Crystal & Symmetry & System & Theory & Remark & Result & observed \\
\hline
Ruddlesden-Popper TiSr₂O₄ & I4/mmm & - & HSE06 & - & computed widest gap near the Fermi level 3.510 eV; computed gap between filled and empty levels 3.510 eV & band gap = 3.33 eV (Ruddlesden-Popper n=1 layered perovskite, tetragonal, powder, UV-Vis diffuse reflectance) \\
MoCuO₄-III & - & - & optPBE-vdW & not the ground state; doubtful & computed widest gap near the Fermi level 0.837 eV & - \\
Sb₂Se₂Te & R3m & Ir_Sb defect (next to 6 Se), substitution level 1/14 & HISS & - & computed widest gap near the Fermi level 0.595 eV; computed gap between filled and empty levels 0.595 eV & - \\
Al₆In₂AsSb₇ & P3m1 & - & HISS & - & computed widest gap near the Fermi level 0.821 eV; computed gap between filled and empty levels 0.821 eV & - \\
La₂Se₂HF & P-6m2 & Laᵢ (q = 0) defect, 24 atoms/cell & HSE06 & - & computed widest gap near the Fermi level 2.500 eV; computed gap between filled and empty levels 0.000 eV & - \\
chalcopyrite CuBSe2 & I-42d & Sn substituting for Cu, 1 in 8 & HSE06 & - & computed widest gap near the Fermi level 0.627 eV; computed gap between filled and empty levels 0.000 eV & - \\
In₂AgNaTe₄ & I-4 & Na_Ag (q = 0) defect, 32 atoms/cell & DSH & - & computed widest gap near the Fermi level 1.989 eV; computed gap between filled and empty levels 1.989 eV & - \\
titanite-type CaGe2O5 & C2/c & Sn substituting for Ca, 1 in 4 & HSE06 & - & computed widest gap near the Fermi level 3.243 eV; computed gap between filled and empty levels 3.243 eV & - \\
Ag₂BeGeO₄ & I-4 & - & HSE06 & - & computed widest gap near the Fermi level 2.193 eV; computed gap between filled and empty levels 2.193 eV & - \\
alpha-V2O5 & Pmmn & - & PBEsol+U & - & computed widest gap near the Fermi level 2.255 eV; computed gap between filled and empty levels 2.255 eV & band gap = 2.3 eV \\
hexagonal BiK₃ & P6₃/mmc & - & CAM-B3LYP & - & computed widest gap near the Fermi level 2.599 eV; computed gap between filled and empty levels 2.599 eV & - \\
Cd₈S₃Se₅ & P3m1 & V_Se (q = 0) defect (site 1 of 5), 48 atoms/cell & r²SCAN & - & computed widest gap near the Fermi level 1.264 eV; computed gap between filled and empty levels 1.264 eV & - \\